{"formula": "cuprite copper(I) oxide", "xc": "TPSS", "volume [Å³/atom]": 13.1, "measured": "volume = 12.96 Å³/atom (diffraction)"}
{"formula": "L12 lanthanum tristannide", "xc": "DFT-PBEsol", "volume [Å³/atom]": 26.5, "measured": "volume = 27.17 Å³/atom (diffraction)"}
{"formula": "diamond-cubic Ge", "sg": "Fd-3m", "case": "at 4 GPa", "xc": "DFT-PBEsol", "volume [Å³/atom]": 21.6, "measured": "Ge (Fd-3m) at ambient pressure: volume = 22.64 Å³/atom (298 K, diffraction)"}
{"formula": "Si₃C₅", "sg": "P-43m", "xc": "GFN1-xTB (tight binding)", "volume [Å³/atom]": 9.7}
{"formula": "beryllium telluride", "sg": "F-43m", "case": "+0.75% (001) biaxial strain", "xc": "GFN1-xTB (tight binding)", "volume [Å³/atom]": 21.6}
{"formula": "NbVN₂", "sg": "P-6m2", "xc": "MACE-MPA-0 (machine-learned potential)", "volume [Å³/atom]": 9.9}
{"formula": "CaMg₂", "sg": "P6/mmm", "xc": "DFT-PBE", "volume [Å³/atom]": 29.0, "measured": "CaMg2 (P63/mmc): volume = 28.62 Å³/atom (diffraction)"}
{"formula": "wurtzite MgS", "sg": "P63mc", "xc": "WC", "volume [Å³/atom]": 23.1, "measured": "MgS (Fm-3m): volume = 17.61 Å³/atom (diffraction)"}
{"formula": "CaCd₂As₂", "sg": "P-3m1", "xc": "DFT-PBE", "volume [Å³/atom]": 24.7, "measured": "volume = 23.99 Å³/atom (diffraction)"}
{"formula": "boron nitride", "sg": "F-43m", "xc": "revPBE", "volume [Å³/atom]": 6.0, "measured": "volume = 5.91 Å³/atom (diffraction)"}
{"formula": "rocksalt lead selenide", "sg": "Fm-3m", "case": "under uniaxial strain of +1.2% in the [001] direction", "xc": "DFT-PBE", "volume [Å³/atom]": 30.2, "measured": "unstrained PbSe (Fm-3m): volume = 28.45 Å³/atom (120 K, diffraction)"}
{"formula": "AlCu", "sg": "Pmmn", "xc": "DFT-r2SCAN", "volume [Å³/atom]": 13.2, "measured": "AlCu (C2/m): volume = 14.03 Å³/atom (diffraction)"}
{"formula": "MgCN2", "sg": "R-3m", "xc": "DFT-PBEsol", "volume [Å³/atom]": 10.8}
{"formula": "TiNbRu₂", "sg": "P4/mmm", "xc": "MACE-MPA-0 (machine-learned potential)", "volume [Å³/atom]": 15.3}
{"formula": "AlGaN2", "sg": "R-3m", "xc": "SevenNet-l3i5 (machine-learned potential)", "volume [Å³/atom]": 9.1}
{"formula": "rock-salt SrO", "sg": "Fm-3m", "case": "+0.5% biaxial strain in the (111) plane", "xc": "DFT-PBEsol", "volume [Å³/atom]": 17.0, "measured": "unstrained SrO (Fm-3m): volume = 17.19 Å³/atom (298 K, diffraction)"}